{"formula": "ordered Mo0.5W0.5S2", "sg": "C2/m, no. 12", "case": "ultrathin sheet, 3-layer stack", "xc": "HSE06", "electron affinity (EA) [eV]": 4.07}
{"formula": "perovskite potassium magnesium fluoride", "xc": "r2SCAN+D3(BJ)", "ε_s": 6.0, "observed": "static permittivity 5.98"}
{"formula": "ordered Ge0.25Si0.75(100) surface", "sg": "C2/m, no. 12", "case": "H-terminated 19.0 Å slab", "xc": "PBEsol", "surface energy γ relative to the bulk crystal and gas-phase H2 [J m⁻²]": 0.240}
{"formula": "ZnTe (zinc telluride)", "sg": "F-43m, no. 216", "xc": "PBE", "mean atomic volume [Å³ per atom]": 29.6, "observed": "volume 28.08 Å³/atom (diffraction)"}
{"formula": "Ga2ScAlP4", "sg": "I212121", "xc": "SCAN", "computed E_gap [eV]": 1.67}
{"formula": "germanium-I", "xc": "HSE03", "remark": "doubtful: the result may owe much to the strain of another method's geometry", "computed smallest direct gap [eV]": 0.174}
{"formula": "HfZrC2", "sg": "R-3m", "case": "(10-10) surface, 4.7 Å film", "xc": "PBEsol", "surface formation energy [J m⁻²]": 4.24}
{"formula": "ordered Si0.5Ge0.25Sn0.25(11-20) surface", "sg": "P3m1, no. 156", "case": "H-terminated 6.2 Å slab", "xc": "PBEsol", "remark": "doubtful: it includes the strain energy of another functional's geometry", "surface energy γ relative to the bulk crystal and gas-phase H2 [J m⁻²]": 0.220}
{"formula": "Al2O3 (alumina)", "sg": "R3m, no. 160", "case": "(11-20)-oriented surface, thickness t = 6.0 Å", "xc": "LDA", "computed E_gap [eV]": 4.02, "observed": "bulk Al2O3 (phase not stated): band gap 8.7 eV"}
{"formula": "ZnCdC2O6", "sg": "R-3", "case": "Ga substituting for C, 12.5% Ga", "xc": "PBEsol", "unit cell dimension a [angstrom]": 4.870, "⟨d_NN⟩ (dopant site, 3-fold coordination) [angstrom]": 1.763, "change in average atomic volume [%]": 2.941}
{"formula": "SnTiPb2O6", "sg": "Pmm2, no. 25", "case": "V_{O}^× center (site 1 of 5), supercell size: 30 atoms, reference: pure elements", "xc": "PW91", "remark": "doubtful: it includes the strain energy of another functional's geometry", "energy of formation [eV]": 4.58}
{"formula": "NiAgCu4", "sg": "Cm", "case": "(010) surface, 7.4 Å film", "xc": "RPBE", "density of electronic states g(E) within roughly 0.2 eV on either side of the Fermi level [states/eV per atom]": 0.443}
{"formula": "AgAl", "sg": "P4/mmm, no. 123", "xc": "PBE", "density of electronic states g(E) within roughly 0.4 eV on either side of the Fermi level [states/eV per atom]": 0.314}
{"formula": "ZnCuSe2(11-20) surface", "sg": "R3m, no. 160", "case": "thickness t = 7.8 Å", "xc": "LDA", "remark": "doubtful: it includes the strain energy of another functional's geometry", "surface formation energy [J m⁻²]": 0.59}
{"formula": "Co2Fe2Mn", "sg": "C2/m, no. 12", "xc": "PET-OMat-S (machine-learned potential)", "remark": "without LO-TO splitting", "highest phonon wavenumber at q = 0 (without LO–TO splitting) [cm⁻¹]": 297}
{"formula": "YRbS2(11-20) surface", "sg": "R-3m, no. 166", "case": "thickness t = 4.1 Å", "xc": "PBE", "valence band maximum below the vacuum level [eV]": 5.18}
{"formula": "Cd4SSeTe2(010) surface", "sg": "Cm, no. 8", "case": "thickness t = 4.4 Å", "xc": "PBEsol", "electron affinity (EA) [eV]": 3.61}
{"formula": "VNb3N4", "sg": "P-6m2, no. 187", "case": "C_{N} center (next to 6 Nb), x_C = 25%", "xc": "r2SCAN", "unit cell dimension a [angstrom]": 2.958, "cell length c [angstrom]": 10.86, "⟨d_NN⟩ (dopant site, 6-fold coordination) [angstrom]": 2.177, "change in average atomic volume [%]": 1.223}
{"formula": "α-iron(111) surface", "case": "thickness t = 8.1 Å", "xc": "EAM (force field)", "surface formation energy [J m⁻²]": 2.00, "observed": "Fe (δ, Im-3m): mean surface energy 2.22 J/m² (high temperature, printed temperature unit doubtful)"}
{"formula": "Sr2ZrTiO6", "sg": "I4/m", "case": "(100) surface, 8.5 Å film", "xc": "PBE", "electron affinity (EA) [eV]": 3.07}
{"formula": "Al3VO6", "sg": "R-3", "xc": "SevenNet-l3i5 (machine-learned potential)", "bulk elastic modulus [GPa]": 224}
{"formula": "ZrHfSe3Te", "sg": "Pm, no. 6", "xc": "PBE+D3(BJ)", "mean atomic volume [Å³ per atom]": 25.5}
{"formula": "LuIn3", "sg": "Pm-3m", "case": "(111) surface, 5.2 Å film", "xc": "LDA", "surface formation energy [J m⁻²]": 0.96}
{"formula": "NiCoFe2(110) surface", "sg": "P4/mmm, no. 123", "case": "thickness t = 8.1 Å", "xc": "PBEsol", "surface formation energy [J m⁻²]": 2.24}